{"formula": "AlN", "sg": "Fm-3m", "case": "-3.6% biaxial strain in the (001) plane", "lab value": "unstrained AlN (P63mc): volume = 10.43 Å³/atom (diffraction)", "xc": "r2SCAN+D3(BJ)-ATM", "V/N [Å³/atom]": 7.8}
{"formula": "rhombohedral Ge₂Si₂C", "sg": "R3m", "case": "+2.4% biaxial strain in the (0001) plane", "xc": "r²SCAN", "V/N [Å³/atom]": 17.6}
{"formula": "monoclinic Fe₅Ga", "sg": "C2/m", "case": "+1.6% uniaxial strain along [010]", "xc": "HSE06", "V/N [Å³/atom]": 12.8}
{"formula": "half-Heusler TiCoSb", "sg": "F4̄3m", "case": "+1.6% biaxial strain in the (001) plane", "xc": "GGA-PBEsol", "V/N [Å³/atom]": 16.8}
{"formula": "Sr₂CrWO₆ double perovskite", "sg": "I4/m", "xc": "MACE-MPA-0 (machine-learned potential)", "V/N [Å³/atom]": 12.7}
{"formula": "NaIrTe2", "sg": "P63/mmc", "case": "-0.75% biaxial strain in the (0001) plane", "xc": "r²SCAN", "V/N [Å³/atom]": 25.9}
{"formula": "trigonal PtPd₂", "sg": "P3̄m1", "case": "+1% biaxial strain in the (0001) plane", "xc": "SCAN", "V/N [Å³/atom]": 14.9}
{"formula": "rhombohedral MgSe₂", "sg": "R3̄m", "xc": "AM05", "V/N [Å³/atom]": 24.8}